{"formula": "Zr3Se", "sg": "P6322", "xc": "GGA-PBEsol", "volume [Å^3/atom]": 23.0}
{"formula": "Mg2GaAl3O8", "sg": "Cm", "case": "uniaxial strain ε = +2.4% along [010]", "xc": "MACE-MPA-0+D3(BJ) (machine-learned potential)", "volume [Å^3/atom]": 10.2}
{"formula": "Hf2ZrTiO8", "sg": "Pmm2", "xc": "GGA-PBE", "volume [Å^3/atom]": 11.0}
{"formula": "HfPtS4", "sg": "P2/m", "case": "uniaxial strain ε = +1.5% along [100]", "xc": "PBE+D3(BJ)", "volume [Å^3/atom]": 20.0}
{"formula": "Ba3AsPO8", "sg": "R3m", "case": "uniaxial strain ε = +3% along [0001]", "xc": "r²SCAN", "volume [Å^3/atom]": 15.5}
{"formula": "SbGa2P2As", "sg": "Imm2", "xc": "GGA-PBEsol", "volume [Å^3/atom]": 24.2}
{"formula": "NbSiC2", "sg": "P3m1", "case": "-2% uniaxial strain along [11-20]", "xc": "PET-OMAD-S (machine-learned potential)", "volume [Å^3/atom]": 12.0}
{"formula": "ZnSO4", "sg": "F-43m", "case": "at 1.5 GPa", "xc": "r²SCAN", "volume [Å^3/atom]": 19.3, "experimental value": "ZnSO4 (Pnma) at ambient pressure: volume 11.55 Å³/atom (diffraction)"}
{"formula": "θ-Ni2Si", "sg": "P63/mmc", "xc": "MACE-MPA-0 (machine-learned potential)", "volume [Å^3/atom]": 11.0, "experimental value": "volume 10.22 Å³/atom (diffraction)"}
{"formula": "Pb3S2Se", "sg": "P-3m1", "xc": "GGA-PBEsol", "volume [Å^3/atom]": 26.6}
{"formula": "Li2CaTa2O7", "sg": "I4/mmm", "xc": "GGA-PBEsol", "volume [Å^3/atom]": 11.7}
{"formula": "Pb4SSe3", "sg": "P4/mmm", "case": "uniaxial strain ε = -1.5% along [001]", "xc": "GFN1-xTB (tight binding)", "volume [Å^3/atom]": 24.9}
{"formula": "CdHgS2", "sg": "P-4m2", "case": "-0.75% isotropic strain within the (001) plane", "xc": "Stillinger-Weber (force field)", "volume [Å^3/atom]": 24.8}
{"formula": "Eu2STe", "sg": "P4/mmm", "case": "+1% uniaxial strain along [001]", "xc": "GGA-PBE", "volume [Å^3/atom]": 30.4}
{"formula": "FeNiB", "sg": "Ima2", "case": "+1.2% uniaxial strain along [010]", "xc": "GGA-PBEsol", "volume [Å^3/atom]": 8.7}
{"formula": "FeSi-type OsSi", "sg": "P213", "xc": "PW91", "volume [Å^3/atom]": 13.9, "experimental value": "volume 13.22 Å³/atom (diffraction)"}
{"formula": "SiGe3", "sg": "Cm", "xc": "MACE-MPA-0 (machine-learned potential)", "volume [Å^3/atom]": 22.5}
{"formula": "RuPtCu2Al8", "sg": "C2", "xc": "GGA-PBE", "volume [Å^3/atom]": 15.5}
{"formula": "SrAuAs", "sg": "P63/mmc", "xc": "r²SCAN", "volume [Å^3/atom]": 24.8}
{"formula": "α-Ga2O3", "xc": "GFN1-xTB (tight binding)", "volume [Å^3/atom]": 10.4, "experimental value": "Ga2O3 (C2/m): volume 10.44 Å³/atom (273 K, diffraction)"}
{"formula": "Co2GeSi", "sg": "P21", "xc": "MACE-MPA-0 (machine-learned potential)", "volume [Å^3/atom]": 11.5}
{"formula": "InTe", "sg": "P63/mmc", "xc": "PBE+D3(BJ)", "volume [Å^3/atom]": 29.8, "experimental value": "InTe (Fm-3m): volume 29.22 Å³/atom (diffraction)"}
{"formula": "Y2ScAlO6", "sg": "P-6m2", "case": "+1% isotropic strain within the (0001) plane", "xc": "GGA-PBEsol", "volume [Å^3/atom]": 12.6}
{"formula": "TiMoN2", "sg": "P-6m2", "xc": "GGA-PBEsol", "volume [Å^3/atom]": 11.1}